First-principles data

With DFT (PBEsol), we obtain for a (11-20) slab of tungsten phosphide (WP) [P-6m2, No. 187] (slab thickness = 8.0 Å) a surface energy of 2.67 J/m².
With DFT (PBE), we obtain for a neutral S-on-Sn antisite in a sheet of SnS2 (36-atom cell, Sn-rich) (remark: doubtful: it includes the strain energy of another functional's geometry) a defect formation energy of 2.84 eV.
Calculations on a neutral Na-site vacancy in sodium hydride (NaH) [Fm-3m, No. 225] (in the hydrogen-rich limit, using a cell of 32 atoms) with MACE-MPA-0 (machine-learned potential) yield a defect formation energy of 0.75 eV.
With DFT (PBE), we obtain for a neutral C-site vacancy in VTiC2 [R-3m, No. 166] (vs. pure elements, 28 atoms/cell) a defect formation energy of -0.04 eV.
With AM05, we obtain for Sn4Cu [Ccce, No. 68] (remark: doubtful) a density of states within about 0.2 eV of the Fermi level of 0.417 states/eV per atom.
With DFT (PBEsol), we obtain for P substituting for C (site 1 of 3) in Ti4NbAl2C3 [R3m] (1 in 12) a substitution energy of 1.52 eV.
With r2SCAN+rVV10, we obtain for a Cl-on-Se substitution in ordered PtSSe0.5Te0.5 [P3m1, No. 156] (1/4 substitution) (remark: doubtful: it includes the strain energy of another functional's geometry) a substitution energy of 0.52 eV.
With SevenNet-0 (machine-learned potential), we obtain for InScLa2O6 [P2_1/c, No. 14] a bulk modulus of 141 GPa.
Calculations on an isolated sheet of MoTaS4 [Pm, No. 6] (1L) with PBE+D3(BJ) yield a cleavage energy of 0.59 J/m².
With PBE0@PBE, we obtain for a (0001) slab of low quartz (silica) (slab thickness = 12.9 Å) a calculated smallest direct gap of 6.388 eV. In experiments on bulk SiO2 (P42/mnm), the optical gap is 8.75 eV (single crystal, 290 K, optical absorption threshold).
Calculations on the C11b Al2Fe(001) surface (slab thickness = 12.7 Å) with DFT (PBEsol) (remark: doubtful) yield a work function of 2.92 eV.
Calculations on the Li3Cl2I(100) surface [I4/mmm, No. 139] (slab thickness = 3.9 Å) with HSE06 hybrid DFT yield a calculated smallest direct gap of 4.413 eV.
With DFT (PBEsol), we obtain for the GaAl2In3P3As3(010) surface [Cm, No. 8] (slab thickness = 12.3 Å) an ionization potential of 5.22 eV.
Calculations on Si substituting for P (site 1 of 2) in AgMnPO4 [P-1] (1 in 4) with r2SCAN meta-GGA (remark: doubtful) yield a substitution energy of -0.42 eV.
With DFT (PBE), we obtain for a neutral O-site vacancy (site 3 of 4) in ordered Ta0.5Nb0.5PO5 [P4mm, No. 99] (28 atoms/cell) a net spin moment of the cell of 2 μB.
With rev-vdW-DF2, we obtain for a neutral Te-site vacancy (site 1 of 2) in indium monotelluride (InTe) [P-6m2, No. 187] (in the tellurium-rich limit, using a cell of 32 atoms) (remark: doubtful) a defect formation energy of 2.16 eV.
Calculations on Ta2AgLiTe6 [C2/m, No. 12] with PET-OMat-S (machine-learned potential) yield a volume of 26.1 Å³ per atom.
Calculations on the ordered In0.8Ga0.2As0.4Sb0.6(010) surface [Cm, No. 8] (slab thickness = 8.9 Å) with HSE06 hybrid DFT yield an electron affinity of 3.62 eV.
With DFT (PBEsol), we obtain for Mg3ZnO4 [Pm-3m] an energy of mixing from ZnO and MgO in the Fm-3m structure of -6.710 meV/atom.
With DFT (PBEsol), we obtain for the (100) surface of PtRu2GaAl2 [Cmmm] (8.5 Å film) a work function of 4.91 eV.
With MS2, we obtain for a Sb-on-Si substitution (site 3 of 4) in Ti3LaSi4 [Pm, No. 6] (doped with 12.5% antimony) a density of states within about 0.4 eV of the Fermi level of 0.581 states/eV per atom.
Calculations on the (111) surface of K2S [Fm-3m] (12.9 Å film) with r2SCAN meta-GGA yield an ionization potential of 3.33 eV.
Calculations on a Sn-on-Ge substitution in a sheet of GeGaSbTe4 (1/4 substitution) with DFT (PBEsol) yield a lattice constant a of 4.107 Å, a height between the outermost atoms of 10.60 Å, a mean distance from the doped site to its 3 nearest neighbours of 2.900 Å and a change in area per atom of 0.891 %.
Calculations on a Cd-on-In substitution (4-fold site) in ordered InGa0.5Al0.5O3 [Cm, No. 8] (1/6 substitution) with DFT (PBEsol) yield a net spin moment of the cell of 1 μB and a largest spin moment on one atom of 0.183 μB.
With DFT-LDA, we obtain for the scheelite-type NaO4I(001) surface (slab thickness = 11.4 Å) an electron affinity of 6.52 eV.
Calculations on a neutral La self-interstitial in YLuLa2O6 [Pm, No. 6] (30 atoms/cell) with DFT (PBE) yield a calculated widest gap near the Fermi level of 2.933 eV and a calculated gap between filled and empty levels of 0.000 eV.
With r2SCAN meta-GGA, we obtain for the HfSiC2(11-20) surface [R3m, No. 160] (slab thickness = 6.6 Å) an ionization potential of 3.85 eV.
Calculations on a sheet of HfZrSe4 [C2/m] (1 layer) with PBE+D3(BJ) yield an ionization potential of 5.49 eV.
With SCAN, we obtain for ordered Mg3Sb1.5As0.5 [R-3m, No. 166] a calculated band gap of 0.47 eV.
With DFT (PBEsol), we obtain for alpha-chromium(III) oxide a largest spin moment on one atom of 2.132 μB. Measurements on it find an ordered moment of 2.8 μB (corundum, for Cr, neutron diffraction).
Calculations on a Si-on-P substitution in ordered In0.5Al0.5P0.5Sb0.5 [Pmm2, No. 25] (1/8 substitution) with PET-OMat-S (machine-learned potential) yield a substitution energy of 1.22 eV.
Calculations on the Al3Ag(001) surface [P2/c, No. 13] (slab thickness = 12.1 Å) with EAM (force field) yield a surface energy of 0.95 J/m².